First-principles data

* ordered AgAlSe$_{0.5}$S$_{1.5}$ (C2): PET-OMAD-S (machine-learned potential) bulk modulus B$_{0}$ 67 GPa
* AuAlSe2 (C2/c): GGA-PBEsol bulk modulus B$_{0}$ 65 GPa
* cadmium gallium sulfide CdGa$_{2}$S$_{4}$ (P$\bar{4}$2m): GGA-PBEsol bulk modulus B$_{0}$ 48 GPa
* potassium silver rhodium hydride K$_{2}$AgRhH$_{6}$ (P$\bar{3}$m1): HISS bulk modulus B$_{0}$ 22 GPa
* TaWGe$_{2}$Si$_{2}$ (Amm2): PET-OMat-S (machine-learned potential) bulk modulus B$_{0}$ 172 GPa
* Ti-Pt compound Ti$_{2}$Pt (I4/mmm): DFT-LDA bulk modulus B$_{0}$ 189 GPa
* strontium calcium nitride SrCa$_{2}$N$_{2}$ (P$\bar{3}$m1): GGA-PBEsol bulk modulus B$_{0}$ 69 GPa
* WC-type VN: PET-OMAD-S (machine-learned potential) bulk modulus B$_{0}$ 309 GPa [experimental value: VN (Fm-3m): bulk modulus 268 GPa (single crystal, film, Voigt-Reuss-Hill average of measured single-crystal elastic constants)]
* In$_{3}$CuP$_{2}$Se$_{2}$ (P$\bar{4}$m2): r²SCAN bulk modulus B$_{0}$ 65 GPa
* MoK$_{3}$O$_{3}$F$_{3}$ (R3): MACE-MPA-0 (machine-learned potential) bulk modulus B$_{0}$ 24 GPa
* zirconium platinum germanide ZrPtGe (P6$_{3}$mc): HSE bulk modulus B$_{0}$ 156 GPa
* scandium aluminum tin carbide Sc$_{6}$AlSnC$_{2}$ (Fm$\bar{3}$m): DFT-LDA bulk modulus B$_{0}$ 115 GPa